Calculated properties

With r²SCAN, we obtain for MgCdHg2Te4 (#160) a calculated VBM–CBM gap of 0.32 eV.
With PBEsol, we obtain for Ga2CO (#166) a calculated VBM–CBM gap of 0.00 eV.
Calculations on IrSn8 (#189) with PBEsol (remark: without LO-TO splitting) yield an ω_max(Γ) of 154 cm⁻¹.
With r²SCAN, we obtain for Ti2TaV3C4 (#164) a volume of 11.6 A^3/atom.
Calculations on Nb3Si5C8 (#156) with PET-OMAD-S (machine-learned potential) yield an incompressibility of 198 GPa.
With OFR2, we obtain for RhCu7 (#225) (+2% (001) biaxial strain) a DOS within ~0.2 eV of E_F of 0.449 states/eV per atom.
With r2SCAN+rVV10, we obtain for Ni6Al5Sn (#65) a formation energy per atom of -0.54 eV atom⁻¹.
Calculations on Lu3TiSn2N2 (P3m1) with r2SCAN+SOC yield a volume of 17.7 A^3/atom.
Calculations on NaAlO2 (#194) (constrained to the AgAlO2 lattice) with HSE06 yield a calculated minimum vertical band gap of 3.208 eV and a directional harmonic mean hole mass ⟨1/m_h*⟩⁻¹ of 1.121 m_0.
Calculations on ordered Mn3Si1.5Ge0.5 (#160) (under 6 GPa pressure) with PBEsol yield a calculated VBM–CBM gap of 0.00 eV.
Calculations on NiMoF6 (#148) (uniaxial strain ε = +2.4% along [0001]) with MACE-MPA-0 (machine-learned potential) yield an E_strain of 1.584 meV/atom and a uniaxial stress σ (positive in tension) of 1.525 GPa.
Calculations on K6Fe2O5 (Cm) (+0.8% uniaxial strain along [001]) with PBEsol yield a volume of 19.5 A^3/atom.
With PET-OMat-S (machine-learned potential), we obtain for Al6N2P3As (#156) (+1% (0001) biaxial strain) a volume of 17.8 A^3/atom.
Calculations on Au3Sn4 (#12) with r²SCAN yield a DOS within ~0.2 eV of E_F of 0.364 states/eV per atom.
Calculations on Pd2AgCu3 (#123) with BEEF-vdW yield a volume of 14.5 A^3/atom.
With HSE06, we obtain for Cu2ZnTiS2Se2 (#42) a formation energy per atom of -0.82 eV atom⁻¹.
With rMS-RPBEl, we obtain for Ta3W2 (#139) a DOS within ~0.2 eV of E_F of 0.855 states/eV per atom.
Calculations on TaNbVO6 (#8) (uud spin arrangement) with PBEsol yield a largest on-site spin moment of 2.411 μB and a total energy difference ΔE relative to the FM-initialised state of 5.764 meV per V atom.
Calculations on 2H-WS2 (sheared by +3.6% between the [11-20] and [1-100] axes) with GFN1-xTB (tight binding) yield a calculated minimum vertical band gap of 2.022 eV. When WS2 (P63/mmc) is measured, the smallest direct gap is 1.97 eV (roughly, as the A exciton's energy, at an unstated temperature, by spectroscopic ellipsometry, on exfoliated multilayer flakes).
Calculations on MgB4 (Pnma) (+3.6% biaxial strain in the (001) plane, other dimensions held) with MS-PBEl (remark: doubtful: the gap is so narrow that the bands may be inverted) yield a directional harmonic mean hole mass ⟨1/m_h*⟩⁻¹ of 0.192 m_0.
Calculations on Ag2FeCuSb2O8 (#81) with HSE06 (remark: doubtful: it relaxed to a cell whose proportions differ from the given one's by over 8%) yield a largest on-site spin moment of 3.543 μB.
Calculations on RaSnH6 (#148) with r²SCAN yield an electron effective mass m* of 0.28 m_0.
Calculations on MnRePt6Ni (Fmm2) with PBEsol (remark: doubtful) yield a DOS within ~0.2 eV of E_F of 0.922 states/eV per atom, a spin polarisation of the electronic states near the Fermi level of -11.50 % and a largest on-site spin moment of 2.770 μB.
With HSE06, we obtain for ordered CdSe0.5Te0.5 (#156) (sheared by +4.5% between the [0001] and [11-20] axes) a calculated VBM–CBM gap of 1.02 eV.